Experimentally, Ge3N4 (amorphous) has a static permittivity of 8 (film, vapor deposited, average over growth temperatures).
Q: What does PBEsol give for trigermanium tetranitride (Ge3N4) (space group I-43d)?
A: The static ε_r is 12.3.

Q: What does SevenNet-l3i5 (machine-learned potential) give for ordered Ge0.5Si0.5O2 (space group Cmmm) (-0.8% biaxial strain in the (001) plane) (remark: without LO-TO splitting)?
A: The ω_max(Γ) is 868 cm^-1.

Experiment gives AuY (Pm-3m) a volume of 22.54 Å³/atom (diffraction).
Task: estimate the PET-OMat-S (machine-learned potential) result for CsCl-type AuY.
Answer: cell volume per atom 23.4 A^3/atom

Task: estimate the r2SCAN0 result for ordered Hf0.5Zr0.25Ti0.25O2 (space group I-42m).
Answer: theoretical lowest direct band-gap energy E_dir 6.212 eV

Q: What does PBE give for AuCuSnBi (space group P3m1)?
A: The lowest ω_opt(Γ) (< 0 if imaginary) is 66.95 cm^-1.

Task: estimate the rSCAN result for manganous chloride (MnCl2) (space group C2/m).
Answer: maximum site-projected spin moment 4.509 Bohr magnetons

Task: estimate the PBE result for ordered BaHf0.5Zr0.5O3 (space group P4/mmm) (+3% uniaxial strain along [100]).
Answer: E(ε) − E(0) 9.271 meV/atom and uniaxial stress (+ tensile, − compressive) 6.733 GPa

Task: estimate the PBE result for FeB-type titanium monosilicide (space group Pnma) (-0.75% biaxial strain in the (001) plane).
Answer: cell volume per atom 14.7 A^3/atom

Q: What does PBE+U give for EuCu8Si4 (space group I4/m)?
A: The unit-cell edge length a is 10.30 Å and the c is 3.788 Å.

Q: What does PBE give for InGa3AlSb5 (space group R3m)?
A: The unit-cell edge length a is 4.460 Å, the c is 54.60 Å, the ρ_calc is 5.083 g cm⁻³, the mean distance to the closest neighbouring atom is 2.708 Å, the shortest Ga–neighbor distance in the first coordination shell is 2.687 Å and the d_max from Ga to its first coordination shell is 2.719 Å.

Task: estimate the PBE result for ordered Hf0.5Ti0.5Te2 (space group P-3m1).
Answer: electronic DOS in a window of about ±0.2 eV centered on the Fermi energy 0.393 states/eV per atom

Task: estimate the rev-vdW-DF2 result for ScHfIr4 (space group F-43m).
Answer: theoretical band-gap energy 0.00 eV

Q: What does PET-OMat-S (machine-learned potential) give for In4Al3P3As4 (space group R3m) (-0.5% biaxial strain in the (0001) plane)?
A: The E(ε) − E(0) is 0.524 meV/atom and the avg. in-plane stress (+ = tension) is -0.662 GPa.

Task: estimate the r2SCAN result for ordered Ge0.75Si1.25C (space group Pm) (+0.8% biaxial strain in the (100) plane).
Answer: electronic DOS in a window of about ±0.4 eV centered on the Fermi energy 0.156 states/eV per atom and avg. in-plane stress (+ = tension) 1.658 GPa

Task: estimate the PBE result for ordered In0.5Al0.5As0.5Sb0.5 (space group R3m) (on the lattice of InGaAsSb).
Answer: mean distance to the closest neighbouring atom 2.585 Å and average distance from the Al site to its 4 nearest neighbors 2.638 Å

As measured, La2CuO4 (Cmce) has a volume of 13.63 Å³/atom (diffraction).
Task: estimate the r2SCAN result for HTT lanthanum copper oxide.
Answer: cell volume per atom 13.5 A^3/atom

Q: What does PBEsol give for Ba2Mn3As2O2 (space group I-4m2) (-1% uniaxial strain along [110])?
A: The magnetic moment per atom is 0.46 μB per atom.

Q: What does MACE-MPA-0 (machine-learned potential) give for PbZn3S4 (space group R3m)?
A: The E_f is -0.66 eV/atom.

Experimentally, ScN (Fm-3m) has a volume of 10.94 Å³/atom (diffraction).
Task: estimate the PBEsol result for layered hexagonal scandium(III) nitride.
Answer: cell volume per atom 13.1 A^3/atom

As measured, unstrained BAs (zincblende, F-43m) has a density of 5.22 g/cm³ (300 K).
Q: What does PBE give for wurtzite BAs (space group P63mc) (-2% biaxial strain in the (0001) plane)?
A: The unit-cell edge length a is 3.321 Å, the c is 5.625 Å, the ρ_calc is 5.298 g cm⁻³, the mean distance to the closest neighbouring atom is 2.048 Å, the shortest B–neighbor distance in the first coordination shell is 2.048 Å and the d_max from B to its first coordination shell is 2.093 Å.

Q: What does PET-OMAD-S (machine-learned potential) give for Na2CuInP2 (space group P-4m2)?
A: The lowest ω_opt(Γ) (< 0 if imaginary) is 74.83 cm^-1.

Task: estimate the PBEsol result for LiCu4BiO4 (space group C2) (-1.5% biaxial strain in the (001) plane).
Answer: directional harmonic mean hole mass ⟨1/m_h*⟩⁻¹ 1.595 mₑ, E(ε) − E(0) 1.459 meV/atom and avg. in-plane stress (+ = tension) -0.996 GPa

Task: estimate the LDA result for SrAl2ZrO6 (space group I-42m).
Answer: E_f -3.43 eV/atom

Q: What does PBE give for In2AlP3 (space group P-3m1) (P-3m1 order with 17% unlike pairs)?
A: The ρ_calc is 4.946 g cm⁻³, the mean distance to the closest neighbouring atom is 2.665 Å, the unit-cell edge length a is 3.816 Å and the c is 18.61 Å.